First-principles data

With DFT-LDA, we obtain for Ta3GaC2 in P63/mmc (remark: doubtful: it includes the strain energy of another functional's geometry) an E_form of -0.66 eV per atom. With r²SCAN, we obtain for Ge2PN3 in P2_1, #4 a direction-averaged hole mass mh (harmonic mean) of 0.565 m₀ and a median photon energy hν for optical transitions of 4.921 eV. With GGA-PBEsol, we obtain for V4CrS4 in I4/m a volume per atom of 13.4 Å^3/atom. Calculations on Ta3ZrC4 in Pm-3m, #221 with HSE yield a theoretical energy band gap of 0.00 eV. Calculations on RuPt2NiAl4 in Cmmm with r²SCAN yield a volume per atom of 13.4 Å^3/atom. With GGA-PBEsol, we obtain for Nb3Mo7 in C2/m a density of states N(E) averaged over approximately EF ± 0.2 eV of 0.568 states/eV per atom. With SevenNet-0 (machine-learned potential), we obtain for RuLiO3 in P2_1/m, #11 a lowest Γ-point phonon frequency excluding acoustic modes (imaginary reported as negative) of 58.48 cm-1. With r²SCAN, we obtain for Ag2Au4Y in I4/mmm, #139 (biaxially strained by -2% in the (001) plane) an a-axis length of 6.971 Å, a c of 5.470 Å, a D_calc of 13.65 g cm⁻³, an avg. NN distance rNN of 2.792 Å, a smallest first-neighbour distance of gold of 2.776 Å and a maximum distance from Au to its first-shell neighbors of 3.367 Å. Calculations on Ni3Ag5 in Amm2, #38 with PET-OMat-S (machine-learned potential) yield an E_form of 0.15 eV per atom. Calculations on BiCdCsBr6 in P312, #149 with PET-OMAD-S (machine-learned potential) yield an E_form of -1.16 eV per atom. With optB88-vdW, we obtain for SnGeTe3 in P-31m, #162 (biaxially strained by -2% in the (0001) plane) a density of states N(E) averaged over approximately EF ± 0.2 eV of 0.402 states/eV per atom, an E(ε) − E(0) of 4.978 meV atom⁻¹ and a mean in-plane stress σ∥ (positive = tensile) of -1.265 GPa. Calculations on Al5Ni4Co in P3m1, #156 (at a pressure of 2 GPa) with GGA-PBEsol yield an a-axis length of 2.696 Å, a c of 19.56 Å, a D_calc of 5.782 g cm⁻³, an avg. NN distance rNN of 2.410 Å, a smallest first-neighbour distance of nickel of 2.392 Å and a maximum distance from Ni to its first-shell neighbors of 2.696 Å. With GGA-PBEsol, we obtain for Ta2K2Se3S in P3m1, #156 a lowest Γ-point phonon frequency excluding acoustic modes (imaginary reported as negative) of 35.64 cm-1. With GGA-PBEsol, we obtain for Hg2Cs2Te3 in C2/m, #12 (+3% shear, axes [100] and [010]) a theoretical energy band gap of 0.17 eV. With vdW-DF3-opt1, we obtain for SnGa2Rh2 in P-3m1, #164 an E_form of -0.43 eV per atom. With r²SCAN, we obtain for Al4ZnAs4S in R3m, #160 an effective mass of electrons of 0.34 m₀. Experimentally, SnCuNi2 (Fm-3m) has a volume of 13.05 Å³/atom (diffraction). With r²SCAN, we obtain for L21 SnCuNi2 a volume per atom of 13.0 Å^3/atom. With HSE, we obtain for SrCaCu2As2 in P-3m1 (-0.75% uniaxial strain along [0001]) a theoretical lowest direct bandgap of 1.085 eV. With r²SCAN, we obtain for MnMg3N2O in P4/mmm, #123 a volume per atom of 10.9 Å^3/atom. With r2SCAN+D3(BJ), we obtain for C34H24Te2 in C2/c, #15 a D_calc of 1.875 g cm⁻³, an avg. NN distance rNN of 1.168 Å, a unit-cell edge length b of 5.377 Å, an angle between the a and c axes of the conventional cell of 118.4 degrees and an average nearest-neighbor distance at the 2-coordinate Te site of 2.088 Å. With r²SCAN, we obtain for Li2MgSiS4 in I-42m, #121 a Debye temperature ΘD from the average sound velocity of 398.0 K. Experimentally, C5H5Br2N (Pca21) at ambient pressure has a volume of 13.59 Å³/atom (293 K, diffraction). Calculations on C5H5Br2N in Pca2_1, #29 (at a pressure of 1.5 GPa) with rVV10 yield a volume per atom of 12.0 Å^3/atom. Calculations on Mo3Ta4Nb2 in P-3m1, #164 with SevenNet-0 (machine-learned potential) yield a GH of 27.05 GPa, a Young's modulus E in the Hill approximation of 77.90 GPa, an elastic stiffness coefficient c11 of 248.0 GPa, an elastic stiffness coefficient c12 of 196.2 GPa, an elastic stiffness coefficient c13 of 199.7 GPa and an elastic stiffness coefficient c33 of 262.2 GPa. With GGA-PBEsol, we obtain for SnCdNa2Se4 in I-4, #82 a D_calc of 4.087 g cm⁻³, an avg. NN distance rNN of 2.639 Å, an a-axis length of 6.774 Å, a c of 10.50 Å and an average nearest-neighbor distance at the 4-coordinate Cd site of 2.629 Å.